Computed values

DFT (PBEsol) run on Ca3MnN3 (Cmcm), C substituting for N (5-fold site), 1 in 12 finished: theoretical ε(lowest unoccupied) − ε(highest occupied) = 0.000 eV
r2SCAN+rVV10 run on YI3 (R-3) finished: theoretical bandgap energy = 3.35 eV
optB88-vdW run on D019 Fe₃Ga finished: total spin moment m_s of the cell = 39.77 μB, maximum spin magnetic moment on a single atom = 2.232 μB; vs lab value: Fe3Ga (Fm-3m): ordered moment = 1.7 μB (for Fe)
hybrid DFT (HSE06) run on VRh₂Ga (I4/mmm), (100) surface plane, 3.9 Å thin film finished: density of electronic states g(E) within roughly 0.2 eV on either side of the Fermi level = 0.366 states/eV per atom, spin polarization near E_F = 49.60 %, maximum spin magnetic moment on a single atom = 1.865 μB